Formula, Space group, Case, lab value, Theory, Calculated bandgap [eV]
CH5NSe2, Pc, pressure: 4 GPa, -, DFT-LDA, 0.45
ZnNiZrSi2, I-4m2, -, -, r²SCAN+rVV10, 0.00
36H-SiC, -, biaxially strained by +1% in the (0001) plane, "unstrained SiC (α (mainly 6H), P63mc): band gap 2.86 eV (298 K)", DFT (r2SCAN), 2.17
Al2Ga2Se3S, P3m1, pressure: 4 GPa, -, HSE06@PBE, 1.37
CaInBr6, Fm-3m, -, -, r²SCAN+D3(BJ), 0.00
FeCoPtNi, P2/m, +2% biaxial strain in the (100) plane, -, WC, 0.00
SrRbCsH4, Cmcm, -, -, r²SCAN0, 4.89
CrW4Nb2Ta, R-3m, -, -, DFT (PBEsol), 0.00
Cu3Sn, P63/mmc, "+2.4% biaxial strain in the (11-20) plane, other dimensions held", "unstrained Cu3Sn (Cmcm): band gap 0 eV (metallic, no gap)", DFT (PBEsol), 0.00
Na3TeF, Pm-3m, biaxially strained by +1.5% in the (001) plane, -, LMBJ, 4.51
MoSnPtS6, P3m1, -, -, MS-PBEl, 0.00
α-PbO2, Pbcn, -, "PbO2 (β, P42/mnm): optical gap 1.7 eV", hybrid DFT (HSE06), 0.18
HfGeN2O, Cc, biaxially strained by -1% in the (001) plane, -, hybrid DFT (HSE06), 4.86
BiInTa6, Pm-3, -, -, v2-sregTM, 0.00
Hg3SeTe2, Cc, -, -, HSE03, 0.00
MnCo2Al2Ga2, F222, -, -, TASK, 0.00
SnZn2GeS6, R3, -, -, MGGAC, 2.03
CdTl2MgF6, P4/mmm, pressure: 12 GPa, -, GAM, 3.93
TlCuS2, P-4m2, -, -, B3LYP, 0.37
NiAl3Zr2, R-3m, -, -, r²SCAN+rVV10, 0.00
Lu2AsSb, R-3m, -, -, DFT (PBEsol), 0.00
MnGe, P213, -2% biaxial strain in the (111) plane, "unstrained MnGe (P213): band gap 0 eV (a metal, no gap)", hybrid DFT (HSE06), 0.00
Bi6Sn3Te11Se, Cm, -, -, LAK, 0.83
PdFeS2, P-6m2, -1% [0001] uniaxial strain, -, hybrid DFT (HSE06), 0.00